Computed values

nickel titanium oxide (NiTiO₃) (Pnma, #62)
functional: DFT (PBEsol)
formation enthalpy: -2.0 eV atom⁻¹
lab value: NiTiO3 (R-3): formation enthalpy -1202 kJ/mol (298 K, Kubaschewski's thermochemical tables)

Ba2SrCaP2O (Cmcm)
functional: TPSS
remark: doubtful: it includes the strain energy of another functional's geometry
formation enthalpy: -1.7 eV atom⁻¹

Ni-Au-Cu-Sn compound Ni₂Au₃CuSn₆ (P3̄1m, #162), P3̄1m atomic arrangement with 33% mixed pairs
functional: DFT (r2SCAN)
formation enthalpy: -0.2 eV atom⁻¹

Ti3Si4 (C2/m)
functional: RPA@r²SCAN
formation enthalpy: -0.3 eV atom⁻¹

Mg2Cd5O7 (Imm2)
functional: SOGGA
remark: doubtful: it includes the strain energy of another functional's geometry
formation enthalpy: -1.4 eV atom⁻¹

C₆H₄BCl₃N₂S (C2/m, #12)
functional: r²SCAN+D3(BJ)+SOC
formation enthalpy: -0.3 eV atom⁻¹

Sc2InAuSe4 (P2/m)
functional: revTPSS
remark: doubtful: it includes the strain energy of another functional's geometry
formation enthalpy: -1.0 eV atom⁻¹

Ba-Mg compound BaMg₂ (C2/c, #15)
functional: hybrid DFT (HSE06)
remark: doubtful: it includes the strain energy of another functional's geometry
formation enthalpy: -0.1 eV atom⁻¹
lab value: BaMg2 (Laves phase, P63/mmc): formation enthalpy -6.4 kJ/mol

ordered Ge₀.₂₅Si₀.₇₅ (Pmmn, #59)
functional: DFT (PBEsol)
formation enthalpy: 0.0 eV atom⁻¹

magnesium hafnium nitride (MgHfN₂) (P3m1, #156)
functional: SCAN+rVV10
formation enthalpy: -1.7 eV atom⁻¹

Sc5SiTe4 (I4/m)
functional: PET-OMAD-S (machine-learned potential)
formation enthalpy: -1.2 eV atom⁻¹

Ta-Ru-Ni compound TaRuNi₄ (F4̄3m, #216)
functional: SevenNet-0 (machine-learned potential)
formation enthalpy: -0.2 eV atom⁻¹

platinum selenide (PtSe₂) (Pa3̄, #205)
functional: PET-OMAD-S (machine-learned potential)
remark: doubtful: it includes the strain energy of another functional's geometry
formation enthalpy: -0.2 eV atom⁻¹

La3Y5ScGa6 (F222)
functional: DFT (r2SCAN)
remark: doubtful: it includes the strain energy of another functional's geometry
formation enthalpy: -0.5 eV atom⁻¹

CsLiCdSe2 (Cm)
functional: DFT (PBEsol)
remark: doubtful: it relaxed to a cell whose proportions differ from the given one's by over 8%
formation enthalpy: -1.0 eV atom⁻¹

scandium zirconium nitride (Sc₈ZrN₆) (R3̄, #148)
functional: MS-PBEl
remark: doubtful: it includes the strain energy of another functional's geometry
formation enthalpy: -1.5 eV atom⁻¹